r2SCAN+rVV10 run on Cu₃Ni₂Pd₂ (R3m, #160) finished: magnetic moment per atom = 0.21 Bohr magnetons per atom
r2SCAN+rVV10 run on MnNiV2O7 (C2) (remark: not the ground state) finished: magnetic moment per atom = 0.64 Bohr magnetons per atom
vdW-DF2 run on μ-Nb6Co7 (R-3m) finished: magnetic moment per atom = 0.08 Bohr magnetons per atom
HSE06+D3(BJ) run on BaI₄V (P2/m, #10) finished: magnetic moment per atom = 0.50 Bohr magnetons per atom
GGA-PBEsol run on IrMn (P4/mmm, #123), (001)-plane biaxial strain: +1% finished: magnetic moment per atom = 0.00 Bohr magnetons per atom
optB88-vdW run on Cu2Sb-type AlGeMn finished: magnetic moment per atom = 0.58 Bohr magnetons per atom [experiment: net moment = 0.567 μB/atom (extrapolated to 0 K, by magnetisation measurements, on a single crystal)]
GGA-PBEsol run on Al₂B₂Cr₃ (Cmmm, #65) (remark: not the ground state) finished: magnetic moment per atom = 0.37 Bohr magnetons per atom
HSE06 run on NpSbTe (P4/nmm) finished: magnetic moment per atom = 1.32 Bohr magnetons per atom
r²SCAN run on Ba₂CeO₆Pu (Fm3̄m, #225) finished: magnetic moment per atom = 0.40 Bohr magnetons per atom
HSE06 run on RbFeSe2 (C2/c) finished: magnetic moment per atom = 0.00 Bohr magnetons per atom
GGA-PBEsol run on Ga₂Ni₃Pd₃ (Pmmm, #47) finished: magnetic moment per atom = 0.17 Bohr magnetons per atom
r²SCAN run on CuMn₇N₂ (P4/mmm, #123) finished: magnetic moment per atom = 2.14 Bohr magnetons per atom
GGA-PBEsol run on Ta4RuCo7 (P2/m), +2.4% biaxial strain in the (001) plane, other dimensions held finished: magnetic moment per atom = 0.27 Bohr magnetons per atom
HSE12 run on CaIrLa₂O₆ (R3̄, #148) finished: magnetic moment per atom = 0.10 Bohr magnetons per atom
r²SCAN run on AlBFe₆Ga (P6̄, #174), ferromagnetic order finished: magnetic moment per atom = 1.66 Bohr magnetons per atom
r2SCAN+rVV10 run on ordered PtZrMo₀.₅W₀.₅S₆ (C2, #5) finished: magnetic moment per atom = 0.10 Bohr magnetons per atom
r²SCAN run on CuMnSi (Cm, #8) finished: magnetic moment per atom = 0.49 Bohr magnetons per atom
BLYP run on As₃H₄MnNS₆ (R3, #146), (0001)-plane biaxial strain: +0.75% finished: magnetic moment per atom = 0.33 Bohr magnetons per atom
WC+U run on Cl₂CoF₂Na₂ (C2/m, #12), collinear uudd ordering finished: magnetic moment per atom = 0.00 Bohr magnetons per atom
BEEF-vdW run on CrCuPt₆ (I4/mmm, #139) finished: magnetic moment per atom = 0.29 Bohr magnetons per atom
LDA run on F₂NiPt (R3̄m, #166), (0001)-plane biaxial strain: +2.4% finished: magnetic moment per atom = 0.49 Bohr magnetons per atom
GGA-PBEsol run on CoHfMoTi (P4mm, #99) (remark: doubtful) finished: magnetic moment per atom = 0.08 Bohr magnetons per atom
optPBE-vdW run on AuCu₂Fe (R3̄m, #166) finished: magnetic moment per atom = 0.69 Bohr magnetons per atom
GGA-PBEsol run on FeGe₂Mn (P4/mmm, #123), P4/mmm ordering, 67% unlike pairs finished: magnetic moment per atom = 0.16 Bohr magnetons per atom
HSE06 run on FeZnZr2O6 (R3) finished: magnetic moment per atom = 0.40 Bohr magnetons per atom
GGA-PBEsol run on F₃FeNa (Cmcm, #63), +1% axial strain in the [010] direction finished: magnetic moment per atom = 0.80 Bohr magnetons per atom
HSE06 run on Mn5Pd (P-3m1), on the lattice of Co5Pd finished: magnetic moment per atom = 1.70 Bohr magnetons per atom
HSE06 run on Co₆NiPd (Pm, #6) finished: magnetic moment per atom = 1.55 Bohr magnetons per atom
TASK run on FeLaO₃ (Imma, #74) finished: magnetic moment per atom = 0.00 Bohr magnetons per atom [experiment: FeLaO3 (orthorhombic perovskite, Pnma): saturation moment per atom = 0.0088 μB (single crystal, in a saturating field, weak ferromagnetic moment of canted antiferromagnet, bulk)]
vdW-DF2 run on Co3Sn2S2 (R-3m) finished: magnetic moment per atom = 0.14 Bohr magnetons per atom [experiment: saturation moment per atom = 0.12 μB (shandite, single crystal, 5 K, VSM hysteresis loop with fit)]
HSE06 run on B₂CoO₆Sr₂ (C2/m, #12), +3% biaxial strain parallel to (001), zero out-of-plane strain finished: magnetic moment per atom = 0.27 Bohr magnetons per atom
GGA-PBEsol run on AlF₆NiTl (P312, #149), (0001)-plane biaxial strain: +1.2% finished: magnetic moment per atom = 0.22 Bohr magnetons per atom